{"compound": "MoCrSb4", "space_group": "P2/m", "system": "-0.5% biaxial strain in the (001) plane", "method": "PBEsol", "atomic volume [Å3/atom]": 22.3}
{"compound": "strontium zirconium titanium oxide Sr2ZrTiO6", "space_group": "Fm-3m, no. 225", "system": "uniaxial [001] strain of -3%", "method": "MACE-MPA-0 (machine-learned potential)", "elastic strain energy [meV/atom]": 11.09, "applied uniaxial stress (σ > 0 for tension) [GPa]": -9.194}
{"compound": "PdSeS", "space_group": "P21/c", "method": "rVV10", "atomic volume [Å3/atom]": 21.3}
{"compound": "K2TiF6", "space_group": "P-3m1", "system": "+1.5% shear strain between [11-20] and [1-100]", "method": "PBE", "elastic strain energy [meV/atom]": 0.174, "shearing stress [GPa]": 0.243}
{"compound": "intermetallic RuIn3", "space_group": "P4_2/mnm, no. 136", "system": "uniaxial [001] strain of -1.5%", "method": "r²SCAN", "directionally averaged hole effective mass (harmonic mean) [m_e]": 0.329, "elastic strain energy [meV/atom]": 1.337, "applied uniaxial stress (σ > 0 for tension) [GPa]": -1.192}
{"compound": "hafnium nickel silicide Hf3Ni2Si3", "space_group": "Cmcm, no. 63", "system": "+1.5% biaxial strain in (001), no Poisson relaxation", "method": "PET-OMat-S (machine-learned potential)", "elastic strain energy [meV/atom]": 8.030, "average in-plane stress (σ_xx + σ_yy)/2 (tensile > 0) [GPa]": 5.407}
{"compound": "Sc2InGaO6", "space_group": "R3", "system": "-1.2% uniaxial strain along [11-20]", "method": "PBEsol", "CBM effective mass [m_e]": 0.38}
{"compound": "WMoN2", "space_group": "Pmma", "system": "+3% uniaxial strain along [010], other dimensions held", "method": "PBE", "N(E) within ~0.2 eV of E_F [states/eV per atom]": 0.436, "elastic strain energy [meV/atom]": 15.89, "applied uniaxial stress (σ > 0 for tension) [GPa]": 16.42}
{"compound": "intermetallic FePtPdNi", "space_group": "R3m, no. 160", "system": "+2% equibiaxial strain in (10-10)", "method": "EAM (force field)", "atomic volume [Å3/atom]": 13.3}
{"compound": "bcc arsenic", "measured": "As (R-3m): volume 21.33 Å³/atom (78 K, diffraction)", "method": "PBEsol", "atomic volume [Å3/atom]": 18.1}
{"compound": "B31 nickel monosilicide", "system": "+0.8% equibiaxial strain in (001)", "measured": "NiSi (Pnma): a = 5.182, b = 3.334, c = 5.619 Å (powder X-ray diffraction, on the paper's own axes); unstrained NiSi (Pnma): density 5.927 g/cm³ (X-ray)", "method": "PBEsol", "lattice parameter a [Å]": 5.130, "b-axis length [Å]": 3.406, "unit cell dimension c [Å]": 5.471, "theoretical density [g/cc]": 6.030, "average nearest-neighbor distance [Å]": 2.273, "minimum first-shell coordination distance d_min of Si [Å]": 2.273}
{"compound": "NiAuZn2Ge2", "space_group": "R3m", "system": "on the lattice of PtAuZn2Ge2", "method": "PBEsol", "average nearest-neighbor distance [Å]": 2.480, "average nearest-neighbor distance at the 8-coordinate Ni site [Å]": 2.497}
{"compound": "W3MoS6Se2", "space_group": "Imm2", "method": "PBE+D3(BJ)", "lattice parameter a [Å]": 3.184, "b-axis length [Å]": 24.66, "unit cell dimension c [Å]": 5.508, "theoretical density [g/cc]": 7.660, "average nearest-neighbor distance [Å]": 2.426, "minimum first-shell coordination distance d_min of S [Å]": 2.400}
{"compound": "GeSi3O8", "space_group": "P2/m, no. 10", "system": "-1% equibiaxial strain in (010)", "method": "HSE03", "calculated smallest valence-to-conduction band gap at the same k-point [eV]": 5.823}
{"compound": "Fe4Se3Te", "space_group": "Pmm2, no. 25", "system": "-1% equibiaxial strain in (001)", "method": "PBEsol", "DOS(E_F) [states/eV per atom]": 0.950, "largest single-site spin moment (m_max) [μB]": 1.766, "elastic strain energy [meV/atom]": 1.642, "average in-plane stress (σ_xx + σ_yy)/2 (tensile > 0) [GPa]": -1.819}
{"compound": "Ge3Si3N8", "space_group": "Cc, no. 9", "method": "PET-MAD-S 1.6 (machine-learned potential)", "formation energy [eV/atom]": -0.73}